First-principles data

Within HSE03, ordered Cd₀.₅Hg₀.₅S₀.₅Te₀.₅ (space group R3m) (pressure: 1.5 GPa) is found to have a computed band gap Eg of 0.00 eV.
Within r2SCAN meta-GGA, a free-standing 2D crystal of LaNbSe₆ (remark: doubtful) is found to have a workfunction of 5.80 eV.
Within DFT (PBE), rock-salt erbium monoantimonide is found to have a D(E) averaged from about 0.2 eV below to about 0.2 eV above EF of 3.739 states/eV per atom, an average electron speed at the Fermi level of 0.791 10⁵ m/s, a spin polarization around the Fermi energy of -88.36 % and a largest atomic spin magnetic moment of 2.557 μ_B. Experiment gives it an ordered moment of 7 μB (powder, for Er, neutron diffraction).
NiAgCu₂ (space group P2) (+1.5% isotropic strain within the (001) plane) was studied in DFT (PBEsol), where its unit cell dimension a equals 4.519 angstrom, its b-axis length equals 5.360 angstrom, its lattice parameter c equals 4.433 angstrom, its crystal density equals 9.607 g/cc, its average nearest-neighbor distance ⟨dNN⟩ equals 2.582 angstrom and its d_min(Cu–first shell) equals 2.567 angstrom.
Within EAM (force field), Fe2PdNi (space group P3m1) (at 10 GPa) is found to have an atomic volume of 11.7 Å³/atom.
ordered Sn₀.₇₅Si₀.₇₅Ge₀.₅C (space group Cm) was studied in PET-OMAD-S (machine-learned potential), where its VRH shear modulus G equals 37.12 GPa and its VRH-averaged elastic modulus E equals 100.7 GPa.
Within DFT (PBEsol), LaLuAl₂O₆ (space group R32) (uniaxial strain ε = +2% along [0001]) is found to have a harmonic average of the effective mass of holes over crystal directions of 1.721 mₑ, an E(ε) − E(0) of 4.105 meV per atom and a uniaxial stress (+ tensile, − compressive) of 6.579 GPa.
Sr₂ScTaO₆ (space group Amm2) was studied in DFT (PBEsol), where its ΔEf equals -3.24 eV per atom.
Within PET-OMat-S (machine-learned potential), Ge₂SiN₄ (space group Pm) is found to have a ΔEf of -0.43 eV per atom.
Within DFT (PBEsol), Fe₂Pt₃Pd₃ (space group P-4m2) is found to have a D(E) averaged from about 0.2 eV below to about 0.2 eV above EF of 1.032 states/eV per atom, a spin polarization around the Fermi energy of -36.30 % and a largest atomic spin magnetic moment of 3.224 μ_B.
Within DFT (PBEsol), Au₃CuSn₄ (space group P-3m1) (under uniaxial strain of +2.4% in the [1-100] direction, other dimensions fixed) is found to have a computed band gap Eg of 0.00 eV.
Within PET-OMAD-S (machine-learned potential), W2GeSiO8 (space group Pmmm) (remark: without LO-TO splitting) is found to have a maximum zone-center phonon frequency (no LO-TO splitting) of 838 cm⁻¹.